Q: What does HSE03 give for HfPdCuIn (F-43m) (biaxially strained by +4.5% in the (110) plane, cell otherwise fixed) (remark: without LO-TO splitting)?
A: The highest phonon wavenumber at q = 0 (without LO–TO splitting) is 140 cm^-1.

Q: What does HSE06 give for Ba2Mg3Zn (R-3m) (remark: without LO-TO splitting)?
A: The highest phonon wavenumber at q = 0 (without LO–TO splitting) is 210 cm^-1.

Q: What does MACE-MPA-0 (machine-learned potential) give for TiVC2 (P63/mmc)?
A: The formation energy per atom is -0.72 eV/atom.

Q: What does HISS give for Mo2Ru2CN (Pm)?
A: The electronic DOS in a window of about ±0.2 eV centered on the Fermi energy is 0.250 states/eV per atom.

Task: estimate the r2SCAN result for ZrRu2TaN4 (P2/m).
Answer: electronic DOS in a window of about ±0.2 eV centered on the Fermi energy 0.362 states/eV per atom

Q: What does HSE06 give for Pd2Cu2Zn (I4/mmm) (cell parameters taken from Pd2Au2Zn)?
A: The computed band-gap energy is 0.00 eV.

Q: What does r2SCAN give for Ba3Zr2PbO9 (P-3m1)?
A: The total (electronic + ionic) dielectric constant is 41.4.

As measured, Zr2Co (I4/mcm) has a volume of 18.62 Å³/atom (diffraction).
Q: What does EAM (force field) give for Zr2Co (I4/mcm) (remark: doubtful: it relaxed to a cell whose proportions differ from the given one's by over 8%)?
A: The atomic volume is 18.2 Å³ per atom.

Task: estimate the B3LYP result for Sn2Ge3SeTe4 (R3m).
Answer: computed band-gap energy 1.18 eV

Q: What does HSEsol give for Ta2Cr3Mn (R-3m) (on the lattice of Ta2V3Mn)?
A: The computed band-gap energy is 0.00 eV.

Task: estimate the HSE06 result for Ba4PbTe5 (I4/mmm).
Answer: formation energy per atom -1.71 eV/atom

Q: What does PET-OMat-S (machine-learned potential) give for CaPtPb2O6 (Cmmm)?
A: The atomic volume is 14.8 Å³ per atom.